First-principles data

Compound	Symmetry	System	Functional	Remark	Result	expt.
intermetallic Ti3Sn	Pm-3m, No. 221	+0.5% strain applied along the [111] axis	r2SCAN meta-GGA	-	atomic volume 18 Å³/atom	-
MgGa3	I4/mmm	-	DFT-LDA	-	atomic volume 17 Å³/atom	-
cesium potassium lead oxide (CsK3Pb4O6)	R3, No. 146	-	HSE06 hybrid DFT	-	longitudinal sound speed in the polycrystalline material 2.441 km/s; polycrystalline transverse sound velocity 1.425 km/s; elastic-constant Debye temperature TD 163.6 K	-
BeCdZn2Te4	Cm	-	PET-OMat-S (machine-learned potential)	-	GH 21.26 GPa; Hill-averaged Young's modulus 54.74 GPa; maximum phonon frequency at Γ (simulation cell) 434.4 1/cm; enthalpy of mixing ΔH_mix from the Cm end members BeZnTe2 and CdZnTe2 23.72 meV atom⁻¹; Poisson's ratio (Hill) 0.288; longitudinal sound speed in the polycrystalline material 3.633 km/s	-
Ti2GaAl	Fm-3m	on the lattice of Sc2GaAl	DFT-LDA	-	density of states within about 0.2 eV of the Fermi energy 1.584 states/eV per atom; average Fermi velocity 2.275 10⁵ m/s; largest atomic spin magnetic moment 0.000 Bohr magnetons	-
intermetallic ZrNbZn6	P4/mmm, No. 123	-	DFT (PBEsol)	-	bulk resistivity at room temperature 27 μΩ-cm	-
CsHO	Cmc2_1, No. 36	(001)-plane biaxial strain: -1.5%	r2SCAN+D3(BJ)	-	total energy per atom referenced to zero strain 0.853 meV atom⁻¹; average in-plane stress (σxx + σyy)/2 (tensile > 0) -0.530 GPa	-
cubic perovskite SrNbO3	Pm-3m, No. 221	-	DFT-LDA	-	calculated Eg 0.0 eV	-
CdMg2SO2	Cm, No. 8	-	DFT (PBEsol)	-	polycrystalline transverse sound velocity 2.299 km/s; elastic-constant Debye temperature TD 308.4 K	-
intermetallic AuMgCu2	P4/mmm, No. 123	-	HSE06 hybrid DFT	without LO-TO splitting	highest phonon wavenumber at q = 0 (without LO–TO splitting) 273 1/cm	-
vanadium tin sulfide (VSn2S6)	R-3, No. 148	-	HSE06+D3(BJ)	-	lowest Γ-point phonon frequency excluding acoustic modes (imaginary reported as negative) -150.6 1/cm	-
intermetallic RuPt2NiAl4	Cmmm, No. 65	-	PET-OMat-S (machine-learned potential)	-	atomic volume 14 Å³/atom	-
In2GaAl2P5	I-4m2	-	GFN1-xTB (tight binding)	-	lowest Γ-point phonon frequency excluding acoustic modes (imaginary reported as negative) 50.62 1/cm	-
RbKBr2F2	Cmcm, No. 63	-	PBEsol+D3(BJ)	-	calculated minimum direct band gap 2.073 eV	-
sodium manganese dioxide (NaMnO2)	P2/c, No. 13	-	HSE06 hybrid DFT	-	largest atomic spin magnetic moment 3.441 Bohr magnetons	NaMnO2 (C2/m): ordered moment = 2.92 μB (for Mn)
MgMnPd4Au2N2	I4/mmm, No. 139	-	HSE06 hybrid DFT	not the ground state	calculated Eg 0.0 eV	-